Compound & Symmetry & System & Method & Work function [eV] & expt. \\
\hline
Sc5S7 (1 0 1) & C2/m & - & r2SCAN & 4.39 & - \\
Mo5Cr4 (3 2 1) & I4/mmm & spin polarisation off & LDA & 4.35 & - \\
1T-iridium ditelluride (0001) & - & - & r²SCAN+rVV10 & 5.15 & IrTe2 (P-3m1): work function 5.3 eV (single crystal, (001) face, 298 K, photoemission secondary-electron edge) \\
Y3CuGe2 (0 0 1) & Pnma & - & r²SCAN+rVV10 & 3.65 & - \\
Fe8Co2Ga (1 1 2) & C2/m & - & r2SCAN & 4.81 & - \\
HfZn2Ge (1 1 1) & P4/mmm & - & r2SCAN & 4.46 & - \\
HfBeB (10-13) & P6_3/mmc & - & r2SCAN & 3.84 & - \\
DyNiSi2 (1 1 0) & Cmcm & spin polarisation off & r2SCAN & 3.30 & - \\
Fe3Rh4Si (1 1 2) & I4/mmm & - & r2SCAN & 4.35 & - \\
B2 MnNi (2 1 0) & - & - & r2SCAN & 4.19 & - \\
Sc3CoC4 & Immm & (001) surface & r²SCAN+rVV10 & 2.18 & - \\
ThRu2Ge2 & I4/mmm & (001) surface & r2SCAN & 2.83 & - \\